Computed values

Compound; Symmetry; System; lab value; Functional; Remark; Result
PdAgSn2; P-3m1; (11-20) surface, 10.4 Å film; -; HSE03; doubtful: it includes the strain energy of another functional's geometry; surface formation energy 0.81 J m-2
Al2PdPt8; P-1, triclinic; neutral vacancy on the Pt sublattice (V_Pt) (site 4 of 4), 33 atoms/cell; -; r2SCAN+rVV10; -; electronic density of states near the Fermi level (within about 0.4 eV) 0.666 states/eV per atom
Mo2SSe2Te; P3m1, trigonal; I on the Te site (I_Te), on 1 of 4 sublattice sites; -; hybrid DFT (HSE06); -; "calculated widest DOS gap near the Fermi level EF 1.034 eV; calculated energy separation between the highest filled and lowest empty states 0.000 eV"
C2Ge3Si3Sn2; C2, monoclinic; Pb on the Sn site (Pb_Sn), on 1 of 6 sublattice sites; -; DFT-PBEsol; -; electronic density of states near the Fermi level (within about 0.4 eV) 0.133 states/eV per atom
Ca2IN; P6_3/mmc, hexagonal; Sr on the Ca site (Sr_Ca), on 1 of 16 sublattice sites; -; r2SCAN+D3(BJ)-ATM; -; substitution energy 0.28 eV
MgY2ZnCd3; Cm; -; -; DFT-PBEsol; -; volume per atom 22.4 Å³/atom
Ge2IrLaMg; -; (100) surface slab, thickness ≈ 12 Å, Y substituted for the outermost La; -; HISS; -; electronic density of states near the Fermi level (within about 0.2 eV) 0.345 states/eV per atom
wurtzite-derived Mg2N3P; -; -; band gap = 5.0 eV (powder, diffuse reflectance); hybrid DFT (HSE06); -; "calculated widest DOS gap near the Fermi level EF 5.125 eV; calculated energy separation between the highest filled and lowest empty states 5.125 eV"
As2AuLaZn; P3m1, trigonal; (11-20) surface plane, 4.3 Å thick layer; -; vdW-DF3-opt1; -; ionization energy 4.24 eV
SSe3SnTa; Pm, monoclinic; -; -; rVV10; without LO-TO splitting; highest phonon wavenumber at q = 0 (without LO–TO splitting) 296 cm^-1
LaO3Ti; R-3c, rhombohedral; F on the O site (F_O), on 1 of 18 sublattice sites; -; MS1; -; electronic density of states near the Fermi level (within about 0.4 eV) 0.549 states/eV per atom
Cl6LiRbSn; P312, trigonal; (11-20) surface plane, 6.5 Å thick layer; -; r2SCAN+D3(BJ); -; calculated bandgap energy 3.47 eV
Au4HfSc; C2/m, monoclinic; (010) surface plane, 5.3 Å thick layer; -; r2SCAN+SOC; -; electron work function 4.11 eV
HfO6Pb2Ru; I4/m, tetragonal; -; -; MACE-MPA-0 (machine-learned potential); -; lowest ω_opt(Γ) (< 0 if imaginary) -43.57 cm^-1
In3S2Se2; C2/m, monoclinic; -; -; DFT (r2SCAN); -; ΔHf -0.68 eV atom⁻¹
ZrCoGe; Pnma; -; -; DFT (r2SCAN); -; "unit-cell edge length a 6.543 Å; b 3.924 Å; c-axis lattice parameter 7.172 Å; density ρ 8.038 g cm⁻³; average nearest-neighbor distance 2.502 Å; shortest interatomic distance 2.388 Å"
Cd2Ga3VZn; C2/m, monoclinic; -; -; DFT (r2SCAN); -; "density ρ 7.384 g cm⁻³; average nearest-neighbor distance 2.691 Å; unit-cell edge length a 9.232 Å; b 5.534 Å; c-axis lattice parameter 5.733 Å; conventional unit cell angle β 122.3 degrees"
KO6Ru2Sc; Imm2, orthorhombic; (100) surface plane, 5.6 Å thick layer; -; BEEF-vdW; -; "electronic density of states near the Fermi level (within about 0.2 eV) 0.567 states/eV per atom; spin polarization near EF -23.16 %; largest atomic spin magnetic moment 1.318 Bohr magnetons"
Ge2Si7Sn; Imm2, orthorhombic; Co on the Si site (Co_Si) (site 4 of 7), on 1 of 35 sublattice sites; -; DFT (r2SCAN); -; substitution energy 1.69 eV
CuO; P4_2/mmc, tetragonal; P on the O site (P_O), 12.5% P-doped; -; DFT-PBEsol; -; electronic density of states near the Fermi level (within about 0.4 eV) 0.463 states/eV per atom
VGe2; P6222; -; -; PET-OMat-S (machine-learned potential); -; volume per atom 14.9 Å³/atom
Al5InSb6; P3m1, trigonal; Ge on the In site (Ge_In), on 1 of 4 sublattice sites; -; DFT (LDA); -; calculated energy separation between the highest filled and lowest empty states 0.000 eV
cubic antiperovskite Ca3GeO; -; Zr on the Ca site (Zr_Ca), on 1 of 21 sublattice sites; -; AM05; doubtful: the moment doesn't fit the electron count, so bands are partly filled on this k-mesh; "cell spin magnetic moment 1.852 Bohr magnetons; largest atomic spin magnetic moment 1.010 Bohr magnetons"
Al3Ru2Zn; P4/mmm, tetragonal; Li on the Zn site (Li_Zn), on 1 of 4 sublattice sites; -; DFT (r2SCAN); -; "unit-cell edge length a 3.093 Å; c-axis lattice parameter 8.570 Å; average distance from the dopant site to its 10 nearest neighbors 2.695 Å; change in average atomic volume -0.075 %"